Calculated properties

DFT-PBE run on I6In4Pb (space group Pbam) finished: directionally averaged hole effective mass (harmonic mean) = 0.561 m0
PBE+D3 run on ordered AgCl0.25I0.75 (space group P3m1) finished: directionally averaged hole effective mass (harmonic mean) = 0.683 m0
rev-vdW-DF2 run on GeSc4Te7 (space group P-3m1), +1.6% biaxial strain in the (0001) plane finished: directionally averaged hole effective mass (harmonic mean) = 0.511 m0, energy relative to the unstrained structure = 3.490 meV atom⁻¹, average of the two in-plane principal stresses (tension taken as positive) = 1.255 GPa
DFT (LDA) run on ordered Bi2S1.5Te1.5 (space group Cm) finished: directionally averaged hole effective mass (harmonic mean) = 0.341 m0
WC run on CdMgS4Zn2 (space group P3m1) finished: directionally averaged hole effective mass (harmonic mean) = 0.517 m0
LAK run on HfSnGeSi3N8 (space group Pm), at 6 GPa (remark: doubtful) finished: directionally averaged hole effective mass (harmonic mean) = 1.506 m0
r²SCAN+D3(BJ) run on HfSSe (space group P3m1), +3% biaxial strain in the (0001) plane (remark: doubtful) finished: directionally averaged hole effective mass (harmonic mean) = 0.314 m0
DFT-r2SCAN run on KTaO3 (space group Pm-3m) (remark: doubtful) finished: directionally averaged hole effective mass (harmonic mean) = 1.479 m0
DFT-PBEsol run on AlAs4Ga4P (space group Cm) finished: directionally averaged hole effective mass (harmonic mean) = 0.135 m0
LAK run on Pd3Rb2Se4 (space group Fddd) finished: directionally averaged hole effective mass (harmonic mean) = 1.667 m0
DFT-PBEsol run on Al2BN3 (space group P3m1), at 6 GPa finished: directionally averaged hole effective mass (harmonic mean) = 0.859 m0
DFT-PBE run on B2PN, sheet, +0.8% uniaxial strain along a shortest lattice vector finished: directionally averaged hole effective mass (harmonic mean) = 0.314 m0, energy relative to the unstrained structure = 1.054 meV atom⁻¹, σ2D (uniaxial, tensile positive) = 1.290 N/m
DFT-PBEsol run on 2H-tungsten diselenide (space group P6_3/mmc) finished: directionally averaged hole effective mass (harmonic mean) = 0.832 m0; vs measured: WSe2 (monolayer, P63/mmc): hole mass = 0.45 m_e (monolayer, temperature dependence of Shubnikov-de Haas oscillation amplitude)
DFT-PBEsol run on AuLiO2 (space group C2/c) (remark: doubtful) finished: directionally averaged hole effective mass (harmonic mean) = 1.659 m0
DFT-r2SCAN run on ordered Hf0.25Zr0.75O2 (space group C222), -1.5% biaxial strain in the (100) plane (remark: doubtful) finished: directionally averaged hole effective mass (harmonic mean) = 1.507 m0
DFT-PBEsol run on Al2LuO6Y (space group I-42m) finished: directionally averaged hole effective mass (harmonic mean) = 0.996 m0
DFT-r2SCAN run on Cu4Ga3InO8 (space group P-3m1), +2.25% shear strain between [11-20] and [0001] (remark: doubtful) finished: directionally averaged hole effective mass (harmonic mean) = 3.367 m0
LAK run on ordered Mg0.5Zn0.5Se (space group Cm), -0.8% biaxial strain in the (100) plane finished: directionally averaged hole effective mass (harmonic mean) = 0.503 m0
SCAN run on ordered Sn0.25Ge0.75Te (space group Cm) finished: directionally averaged hole effective mass (harmonic mean) = 0.073 m0
DFT-PBE run on matlockite-type lanthanum oxychloride, +4.5% biaxial strain in the (100) plane, other dimensions held (remark: doubtful) finished: directionally averaged hole effective mass (harmonic mean) = 1.097 m0
WC run on InGaP2 (space group P-4m2) finished: directionally averaged hole effective mass (harmonic mean) = 0.158 m0
DFT (LDA) run on GeN2OSi (space group Cm), +3% uniaxial strain along [010] finished: directionally averaged hole effective mass (harmonic mean) = 2.362 m0
DFT-PBE run on Ga2AlN3 (space group Cm), +3% uniaxial strain along [100], other dimensions held finished: directionally averaged hole effective mass (harmonic mean) = 0.487 m0, energy relative to the unstrained structure = 10.28 meV atom⁻¹, uniaxial stress σ (positive in tension) = 9.336 GPa
DFT-PBE run on wurtzite gallium phosphide, +0.8% uniaxial strain along [11-20] finished: directionally averaged hole effective mass (harmonic mean) = 0.230 m0, energy relative to the unstrained structure = 0.521 meV atom⁻¹, uniaxial stress σ (positive in tension) = 1.014 GPa; vs measured: unstrained GaP (sphalerite, F-43m): hole mass = 0.67 m_e